Computed values

Within r2SCAN+D3(BJ), Hf3NbSe8 (space group P-6m2) is found to have a formation energy of -1.26 eV/atom.
Within LDA, Zr2TiPtSe8 (space group P2/m, monoclinic) (remark: doubtful: it includes the strain energy of another functional's geometry) is found to have a formation energy of -1.02 eV/atom.
Within r2SCAN+rVV10, LiHgSeH (space group R-3m, rhombohedral) (remark: doubtful: it includes the strain energy of another functional's geometry) is found to have a formation energy of -0.35 eV/atom.
corundum-type Mg4Ta2O9 (space group P-3c1) (at 12 GPa) was studied in r2SCAN (remark: doubtful), where its hole mass (harmonic mean over directions) equals 1.281 m_e.
Within optB86b-vdW+SOC, CoNi2In (space group I-4m2, tetragonal) is found to have a computed band gap of 0.00 eV.
K2UO4 (space group I4/mmm, tetragonal) (+3% biaxial strain in the (100) plane) was studied in r2SCAN, where its volume equals 18.7 Å³/atom. When unstrained K2UO4 (I4/mmm) is measured, the volume is 17.62 Å³/atom (diffraction).
Within r2SCAN, VO2 (space group Cmcm, orthorhombic) is found to have a spin polarisation near the Fermi level of 99.88 % and a largest spin moment on one atom of 1.744 μB.
VPtSe3Te (space group C2/m) was studied in rev-vdW-DF2, where its lattice constant a equals 11.37 Å, its lattice constant b equals 7.254 Å, its lattice constant c equals 6.449 Å, its density equals 7.627 g/cm³, its mean distance to the nearest neighbour equals 2.554 Å and its β of the conventional cell equals 90.60 °.
NbWZr2S8 (space group P3m1, trigonal) was studied in r2SCAN-L (remark: doubtful: it includes the strain energy of another functional's geometry), where its formation energy equals -1.23 eV/atom.
Within LAK, LiLuNiSi (space group F-43m, cubic) is found to have a hole mass (harmonic mean over directions) of 0.295 m_e.
Within LDA, MnPt3Ni12 (space group P4/mmm) is found to have a density of states within about 0.4 eV of the Fermi level of 1.516 states/eV per atom, a spin polarisation near the Fermi level of -36.20 % and a largest spin moment on one atom of 3.095 μB.
Within r2SCAN, NaLaIn2I6 (space group R3, rhombohedral) is found to have a bulk modulus of 13 GPa.
Within HSE06, SnC9Si2 (space group P-4m2) (remark: doubtful: it includes the strain energy of another functional's geometry) is found to have a formation energy of 0.76 eV/atom.
Within PBEsol, Mg3Pd4Sn2 (space group P-3m1) is found to have a computed band gap of 0.00 eV.
Within PET-OMat-S (machine-learned potential), Nb3Ru4Cu (space group I4/mmm) (remark: without LO-TO splitting) is found to have a highest zone-center phonon of 249 cm-1.
Within v2-sregTM, Pt2NiAl3 (space group P-4m2, tetragonal) is found to have a density of states within about 0.2 eV of the Fermi level of 0.498 states/eV per atom.
W3GaC2 (space group P6_3/mmc, hexagonal) (-1.6% biaxial strain in the (0001) plane) was studied in PET-MAD-S 1.6 (machine-learned potential), where its energy relative to the unstrained cell equals 3.602 meV/atom and its mean in-plane stress, positive in tension equals -2.403 GPa.
Pb2SnZnSe4 (space group P4/mmm, tetragonal) (on the lattice of Pb2SnZnS4) was studied in rSCAN, where its density of states within about 0.2 eV of the Fermi level equals 0.073 states/eV per atom.
Within mBEEF, Ti5Pd2 (space group I4/mmm, tetragonal) (remark: doubtful: it includes the strain energy of another functional's geometry) is found to have a formation energy of -0.30 eV/atom.
Within r2SCAN, K4Na2PBi (space group P-6m2) is found to have an elastic constant C13 of 7.20 GPa, an elastic constant C33 of 30.98 GPa, an elastic constant C44 of 8.67 GPa, a Poisson's ratio (Hill average) of 0.242, a longitudinal speed of sound in a polycrystal of 3.379 km/s and a transverse speed of sound in a polycrystal of 1.970 km/s.
Within revPBE0, C28H24N2O4S4 (space group P-1, triclinic) (at 3 GPa) is found to have a computed smallest direct gap of 2.426 eV.
La8Sb3As2S3 (space group C2/m, monoclinic) (-0.5% uniaxial strain along [001]) was studied in HSEsol+SOC, where its density of states within about 0.4 eV of the Fermi level equals 0.304 states/eV per atom.
Within B1WC, GeH3F2NOS (space group P-1, triclinic) (at 0.5 GPa) is found to have a computed smallest direct gap of 6.874 eV.
Within HSEsol, PbZn2O3 (space group Immm, orthorhombic) is found to have a computed band gap of 2.70 eV.
Within PBEsol, Mn2Fe4PdNi5 (space group Pmm2, orthorhombic) is found to have a formation energy of 0.01 eV/atom.
KLaBr4 (space group P4/mmm) was studied in RS-DDH, where its computed smallest direct gap equals 5.670 eV.
Ac2NOCl (space group P3m1, trigonal) was studied in r2SCAN, where its hole mass (harmonic mean over directions) equals 5.779 m_e, its shear modulus (Hill average) equals 28.87 GPa, its Young's modulus (Hill average) equals 75.25 GPa, its elastic constant C11 equals 122.4 GPa and its elastic constant C12 equals 69.61 GPa.
Within r2SCAN+SOC, beta-ZrSi (space group Cmcm) (remark: doubtful: it includes the strain energy of another functional's geometry) is found to have a formation energy of -0.99 eV/atom. Measurements on ZrSi (phase not stated) find a formation enthalpy of -154.81 kJ/mol (298 K).
Sc4PdPt3 (space group R-3m, rhombohedral) was studied in r2SCAN, where its density of states within about 0.2 eV of the Fermi level equals 0.552 states/eV per atom.
GdY3Lu4O12 (space group Pm) was studied in SevenNet-0 (machine-learned potential), where its formation energy equals -3.58 eV/atom.
Within r2SCAN, TaNbAl6 (space group P4/mmm, tetragonal) is found to have a density of states within about 0.4 eV of the Fermi level of 0.150 states/eV per atom.
C17H22B10 (space group P-1) (at 1 GPa) was studied in HSE06+D3, where its computed band gap equals 2.64 eV.